Simulation summary

Al1 Ga1 Mg1 S2 Se1 Te1 (P1, triclinic) by PBEsol+D3(BJ) → E_mix (ref. MgGaAlSe3Te and MgGaAlS3Te, both P1) -0.213 meV per atom
BaCdS2 (Pnma) by PBEsol → lattice parameter a 7.171 Å, b 4.156 Å, c-axis length 13.77 Å [measured: a = 7.278, b = 4.167, c = 13.919 Å (diffraction, on the paper's own axes)]
Hf3Zr3AuSb2 (P31m), Pb substituting for Sb, 1 in 6 by HSE06 → DOS near EF (about ±0.4 eV) 0.467 states/eV per atom
Nb1 S8 Ta1 W2 (P-6m2, hexagonal), neutral missing tungsten atom (VW), 48-atom cell by r²SCAN+D3(BJ) → DOS near EF (about ±0.4 eV) 0.474 states/eV per atom
Ag1 Ca1 Ga1 Mg1 (F-43m, cubic), (1 1 0) face, 7.3 Å film by LDA → work function Φ 3.7 eV
Cd2 Pb1 S1 Te2 (P3m1, trigonal), (11-20) face, 11.7 Å film by r2SCAN → calculated bandgap energy 1.8 eV
Mg3Ru2Ga3 (P-62m) by SCAN → DOS near EF (about ±0.4 eV) 0.458 states/eV per atom
Cu3 In1 (P6_3/mmc, hexagonal), mercury at the indium position (HgIn), 1 in 6 by r2SCAN → energy of substitution 0.6 eV
Co1 Ge2 Hf3 (Pnma, orthorhombic), (0 0 1) face, 10.3 Å film by PBEsol → DOS near EF (about ±0.2 eV) 0.737 states/eV per atom
Co5 Cu2 (P3m1, trigonal) by HSE06 (remark: doubtful: it includes the strain energy of another functional's geometry) → E_form 0.1 eV atom⁻¹
InMnGaF6 (P312) by r²SCAN+rVV10 → highest spin magnetic moment among all atomic sites 4.444 μB
Cu1 Mg3 Si2 Y3 (P-62m, hexagonal) by r²SCAN+SOC → DOS near EF (about ±0.4 eV) 0.328 states/eV per atom
Bi1 Ga3 (P6_3/mmc, hexagonal), (10-10) face, 11.4 Å film by r2SCAN (remark: doubtful) → DOS near EF (about ±0.2 eV) 0.274 states/eV per atom
Ag1 Pt2 Sc4 Zn1 (R-3m, rhombohedral), (11-20) face, 11.6 Å film by HISS → work function Φ 3.8 eV
Ga2 O1 Y4 (I4/mmm, tetragonal) by PBEsol → DOS near EF (about ±0.4 eV) 0.582 states/eV per atom
germanium oxide (Ima2, orthorhombic) by HSE06 → calculated widest gap in the density of states around EF 5.660 eV, calculated ε(lowest unoccupied) − ε(highest occupied) 5.660 eV [measured: GeO2 (rutile, P42/mnm): band gap = 4.68 eV (10 K, optical absorption)]
Cd1 Mg1 S1 Se1 (Pmn2_1, orthorhombic), (1 0 0) face, 4.2 Å film by HSE06 → average distance from each atom to its closest neighbor 2.428 Å, separation of the film's two opposite outermost atomic planes 2.710 Å, minimum distance between any two atoms 2.368 Å
Ca8Bi5S (I-4) by PBEsol → DOS near EF (about ±0.4 eV) 0.413 states/eV per atom
InSbTe2, As substituting for Te (5-fold site) in a sheet, 1 in 16 by r2SCAN → DOS near EF (about ±0.4 eV) 0.313 states/eV per atom
Ni5 Pt1 (P4/mmm, tetragonal), (1 1 0) face, 5.5 Å film by r2SCAN → average distance from each atom to its closest neighbor 2.413 Å, separation of the film's two opposite outermost atomic planes 3.865 Å, minimum distance between any two atoms 2.366 Å
Au1 Bi1 Pd14 (P4/mmm, tetragonal), neutral gold-on-palladium antisite (AuPd) (site 4 of 5), 32-atom cell by N12 → DOS near EF (about ±0.4 eV) 1.345 states/eV per atom
ordered GaAs0.4Sb0.6 (I-4m2, tetragonal), selenium at the antimony position (SeSb) (site 2 of 2), 1 in 9 by r2SCAN → lattice parameter a 4.205 Å, c-axis length 29.74 Å, mean distance between the dopant and its 4 nearest neighbours 2.587 Å, ΔV_atom/V_atom -0.095 %
tristrontium diphosphide (P-3m1, trigonal), (10-10) face, 4.4 Å film by HSE06 → work function Φ 2.7 eV
WPt3 (P63/mmc), (0001) surface, 9.2 Å film by PET-MAD-S 1.6 (machine-learned potential) → E_surf 1.9 J/m^2
Ca3 Pd2 (R-3, rhombohedral) by r2SCAN → lattice parameter a 8.922 Å, c-axis length 16.88 Å [measured: a = 8.939, c = 16.9 Å (hR45)]
Pd1 V2 (P4/nmm, tetragonal) by PET-OMat-S (machine-learned potential) → VRH shear modulus G 44.54 GPa, E_Hill 123.1 GPa, stiffness matrix element C11 225.1 GPa, stiffness matrix element C12 151.7 GPa, stiffness matrix element C13 148.7 GPa, stiffness matrix element C33 211.9 GPa
strontium tungsten oxide (Cmc2_1, orthorhombic) by PBEsol → lattice parameter a 3.868 Å, b 14.55 Å, c-axis length 5.694 Å, volumetric mass density 6.955 g/cm^3, average distance from each atom to its closest neighbor 1.965 Å, minimum distance between any two atoms 1.791 Å [measured: SrWO4 (tetragonal, I41/a): density = 6.372 g/cm³ (X-ray)]
Br3 Hg1 Rb1 (C2/m, monoclinic), (0 0 1) face, 15.3 Å film by PBEsol → conduction band minimum below the vacuum level 4.0 eV
ordered CdS0.6Se0.4 (C2, monoclinic), copper at the cadmium position (CuCd) (site 1 of 3), 1 in 15 by MS1 → total magnetization of the cell 1 μB, highest spin magnetic moment among all atomic sites 0.426 μB
H6 Os1 Sr2 (Fm-3m, cubic), (1 1 0) face, 5.3 Å film by r2SCAN → conduction band minimum below the vacuum level 1.5 eV
Cd1 K2 S4 Sn1 (I-42m, tetragonal), (1 0 0) face, 15.4 Å film by HSE06 → ionization potential (IP) 6.7 eV
CaLaAgTe3 (P21/m) by HSE06 → calculated lowest direct bandgap 1.366 eV, reciprocal of the direction-averaged inverse hole effective mass 0.375 mₑ